DFT results

formula & symmetry & case & theory & remark & result & measured \\
\hline
monoclinic Ag$_2$HfSSe$_2$ & C2/m, monoclinic & - & DFT-PBEsol & - & volume 22.1 Å³/atom & - \\
Ca2PtRhSi2 & P21/m & +0.75% biaxial strain in the (001) plane & DFT-r2SCAN & - & lattice constant a 7.305 Å; lattice constant b 4.078 Å; lattice constant c 8.062 Å; density 6.007 g/cm³; mean distance to the nearest neighbour 2.632 Å; shortest distance from Pt to its first shell of neighbours 2.466 Å & - \\
orthorhombic Nb$_3$FeCu intermetallic & Fmmm, orthorhombic & (001) in-plane biaxial strain of -1.5% & DFT-PBEsol & - & density of states within about 0.2 eV of the Fermi level 1.111 states/eV per atom; energy relative to the unstrained cell 3.107 meV/atom; mean in-plane stress, positive in tension -2.258 GPa & - \\
CF-type calcium monoaluminate & - & - & CHGNet 0.3.0 (machine-learned potential) & - & volume 9.7 Å³/atom & CaAl2O4 (P21/c): volume = 12.76 Å³/atom (diffraction) \\
trigonal Sn$_2$ZrS$_4$Te$_2$ & P$\bar{3}$m1, trigonal & pressurized to 4 GPa & HSEsol & - & density of states within about 0.2 eV of the Fermi level 0.186 states/eV per atom & - \\
Cd3In & Pm-3m & - & rSCAN & - & volume 22.7 Å³/atom & - \\
tetragonal cesium sodium manganese fluoride (CsNa$_2$Mn$_2$F$_7$) & I4/mmm, tetragonal & - & DFT-r2SCAN & - & net moment 0.00 μB/atom & - \\
Li14P2N6O3 & P-3 & -2.4% biaxial strain in the (0001) plane & DFT-r2SCAN & - & mean electron mass 0.68 m_e & - \\
monoclinic potassium sodium gold antimonide (K$_3$NaAu$_2$Sb$_2$) & Pm, monoclinic & - & DFT-PBEsol & - & mean electron mass 0.27 m_e & - \\
Cd5HgS4Se2 & P3m1 & - & SevenNet-0 (machine-learned potential) & - & energy of formation -0.55 eV/atom & - \\
tetragonal Li$_2$CN$_2$ (dilithium cyanamide) & I4/mmm, tetragonal & - & DFT (LDA) & - & volume 11.0 Å³/atom & volume = 11.78 Å³/atom (diffraction) \\
tetragonal YSc$_2$Pd$_3$ intermetallic & P4/mmm, tetragonal & - & AM05 & - & density of states within about 0.2 eV of the Fermi level 0.688 states/eV per atom & - \\
monoclinic cobalt iridium hafnium silicide (CoIrHf$_3$Si$_4$) & Cm, monoclinic & - & DFT-r2SCAN & - & mean distance from the Ir site to its 3 nearest neighbours 2.341 Å & - \\
monoclinic InAl$_5$As$_5$Sb & Cm, monoclinic & +1.6% uniaxial strain parallel to [010] & DFT-HSE06 & - & lattice constant a 13.65 Å; lattice constant b 4.183 Å; lattice constant c 11.57 Å; density 4.142 g/cm³; mean distance to the nearest neighbour 2.486 Å; shortest distance from Al to its first shell of neighbours 2.426 Å & - \\
trigonal BaHfSb$_2$O$_8$ & P$\bar{3}$m1, trigonal & - & DFT-HSE06 & doubtful: it includes the strain energy of another functional's geometry & energy of formation -2.14 eV/atom & - \\
cubic rubidium silver yttrium fluoride (Rb$_2$AgYF$_6$) & Fm$\bar{3}$m, cubic & - & rSCAN & doubtful: it includes the strain energy of another functional's geometry & energy of formation -3.17 eV/atom & - \\
cubic perovskite caesium cadmium fluoride & - & - & DD-r2SCANH & - & onset of strong absorption (10 per μm) 9.541 eV; reflectance at 589 nm 3.574 %; refractive index at 589 nm 1.466; extinction coefficient at 589 nm 0.000; refractive index at 193 nm 1.537; extinction coefficient at 193 nm 0.000 & - \\
tetragonal FeAlPb intermetallic & I4mm, tetragonal & - & SCAN & - & net moment 0.81 μB/atom & - \\
rhombohedral lead cadmium tin telluride (Pb$_3$CdSnTe$_5$) & R3m, rhombohedral & - & SG4 & - & hole mass (harmonic mean over directions) 0.209 m_e & - \\
tetragonal CrN (chromium(III) nitride) & I4/mmm, tetragonal & (110) in-plane biaxial strain of -2% & MVS & - & density of states within about 0.4 eV of the Fermi level 0.250 states/eV per atom; largest spin moment on one atom 2.621 μB & unstrained CrN (orthorhombic, Pnma): ordered moment = 2.4 μB (for Cr) \\
Mn3Co2PtNi2 & Fmm2 & - & DFT-PBEsol & doubtful & energy of formation -0.03 eV/atom & - \\
tetragonal ZrIr$_3$Ga$_2$ intermetallic & P4/mmm, tetragonal & pressurized to 5 GPa & r2SCAN+SOC & - & volume 14.7 Å³/atom & - \\
monoclinic Ag$_4$SiGeS$_6$ & Cm, monoclinic & pressurized to 8 GPa & DFT-PBEsol & - & lattice constant a 6.989 Å; lattice constant b 10.68 Å; lattice constant c 5.893 Å; density 5.476 g/cm³; mean distance to the nearest neighbour 2.213 Å & - \\
trigonal Ge$_2$Bi$_2$S$_5$ & P$\bar{3}$m1, trigonal & (0001) in-plane biaxial strain of +1.2% & rev-vdW-DF2 & - & onset of strong absorption (10 per μm) 1.425 eV; reflectance at 589 nm 54.81 %; refractive index at 589 nm 5.926; extinction coefficient at 589 nm 2.117; refractive index at 193 nm 0.842; extinction coefficient at 193 nm 1.489 & - \\